Crystal & Symmetry & experimental value & Theory & E$_f$ [eV per atom] \\
\hline
Li$_2$NiAl$_4$ & Cmcm & - & DFT-r2SCAN & -0.25 \\
M'-type YTaO$_4$ & - & formation enthalpy -2067 kJ/mol (M' monoclinic, powder, 298 K, oxide melt solution calorimetry with literature oxide enthalpies) & r²SCANh & -3.58 \\
Zr$_4$N$_4$SCl$_2$ & R$\bar{3}$m & - & r²SCAN+D4 & -2.12 \\
W$_3$N$_2$ & R$\bar{3}$m & - & vdW-DF-cx & -0.38 \\
RbBa$_3$Ca$_{12}$Nb$_{16}$O$_{48}$ & Pmmm & - & DFT-r2SCAN & -3.04 \\
ScNb$_5$Cu$_3$ & P4/nmm & - & DFT-r2SCAN & -0.07 \\
Li$_3$Ti$_4$Pd$_2$Pt$_2$In$_3$Sn & Cm & - & r²SCAN+rVV10 & -0.65 \\
Fe$_2$O$_3$ & C2/m & Fe2O3 (R-3c): formation enthalpy -823 kJ/mol (298 K) & r²SCAN+U & -1.65 \\
NaBaAsS$_3$ & P$\bar{3}$ & - & r²SCAN+D3 & -1.33 \\
SiP$_2$S$_6$ & R3 & - & r²SCAN+rVV10 & -0.35 \\
Cs$_2$(NO$_3$)(N$_3$) & R3m & - & r²SCAN+rVV10 & -0.67 \\
3R-MoS2 & R3m & MoS2 (P63/mmc): formation enthalpy -64.96 kcal/mol & vdW-DF-cx & -0.97 \\
Li2CuO3 & C2/m & - & r²SCAN+U+rVV10 & -1.28 \\
ZrW$_2$O$_8$ & C2/c & - & DFT-HSE06 & -2.49 \\
Ra$_3$Bi$_4$O$_{12}$ & Im$\bar{3}$m & - & DFT-r2SCAN & -1.68 \\
Nb$_3$C$_2$Se & P6$_3$/mmc & - & DFT-PBEsol & -0.68 \\
LiNbO$_3$ & Pnma & LiNbO3 (R3c): formation enthalpy -1338 kJ/mol & DFT-HSE06 & -2.62 \\
GaSi2PO2N4 & I-42d & - & DFT-r2SCAN & -1.39 \\
PtTe$_5$ & P2$_1$/m & - & r²SCAN+rVV10 & -0.11 \\
Zn$_8$Zr$_7$TiN$_{16}$ & Pm & - & DFT-r2SCAN & -1.07 \\
CoNiGa$_2$ & Fm$\bar{3}$m & - & r²SCAN+rVV10 & -0.30 \\
Li4YZnP3 & R3m & - & r²SCAN+rVV10 & -0.97 \\
MgTa$_2$O$_4$ & Pbcn & - & DFT-r2SCAN & -2.72 \\
GeSbTe & Pnna & - & HSE06+D3 & 0.02 \\
Ni2(AsO4)Cl & I41/amd & - & DFT-r2SCAN & -1.18 \\
NaCuO$_2$ & Pmmn & - & r²SCAN+U & -1.10 \\
ScC & R$\bar{3}$c & - & DFT-PBEsol & -0.44 \\
La3V2O8(AsO4) & C2/c & - & DFT-r2SCAN & -3.05 \\
RbBiMo$_2$O$_8$ & P2$_1$/c & - & DFT-r2SCAN & -2.06 \\
Mg5TaN4 & P2/c & - & DFT-PBEsol & -0.88 \\
ZrTi4C5 & C2/m & - & DFT-r2SCAN & -0.94 \\
B$_9$C$_7$N$_8$ & R3m & - & DFT-r2SCAN & -0.86 \\